First-principles data

[HSE06+D3(BJ)] C10H12As2O4 (P-1): calculated minimum direct band gap = 4.989 eV
[r2SCAN] rhombohedral Zr2WHf2C5 (R-3m, rhombohedral): calculated E_gap = 0.00 eV
[r²SCAN-L] Ir7Fe2 (P-31m) (remark: not the ground state): total magnetic moment per atom = 0.56 μB per atom
[vdW-DF-cx] rhombohedral Ni2Se3 (R-3m, rhombohedral), constrained to the Pd2Se3 lattice: N(E) within ~0.2 eV of EF = 0.721 states/eV per atom
[PBEsol] orthorhombic CuPtNi2Al2 (Amm2, orthorhombic), +1.6% [001] uniaxial strain: volume per atom = 12.4 A^3/atom
[HSE06] hexagonal Ti2Sn (P6_3/mmc, hexagonal), +1.5% [11-20] uniaxial strain: volume per atom = 18.1 A^3/atom; vs experiment: unstrained Ti2Sn (P63/mmc): volume 17.81 Å³/atom (diffraction)
[MACE-MPA-0 (machine-learned potential)] monoclinic ScNb2O6 (P2_1/c, monoclinic): bulk modulus B0 = 153 GPa
[HSE12] orthorhombic In5MnPt6 (Immm, orthorhombic): volume per atom = 17.3 A^3/atom
[r2SCAN] orthorhombic Ag2CuAl5 (Cmmm, orthorhombic), biaxial ε∥ = -0.75%, (010) plane: distance from Al to its farthest first-shell neighbor = 2.876 Å, lattice strain Δd/d0 of the (010) planes = 0.503 %
[rVV10] monoclinic C6H3Cl3 (C2/c, monoclinic), under 1 GPa (remark: doubtful): me* = 2.76 mₑ
[EAM (force field)] trigonal CoNi2 (P-3m1, trigonal): elastic stiffness c44 = 67.43 GPa, Hill-averaged Poisson ratio = 0.310, longitudinal wave velocity of the polycrystalline aggregate = 5.649 km/s, transverse acoustic velocity vT in polycrystalline form = 2.963 km/s, elastic Debye temperature θD = 443.8 K
[r²SCAN+D3(BJ)] triclinic C18H16N2O4 (P-1, triclinic): volume per atom = 9.2 A^3/atom; vs experiment: volume 9.92 Å³/atom (293 K, diffraction)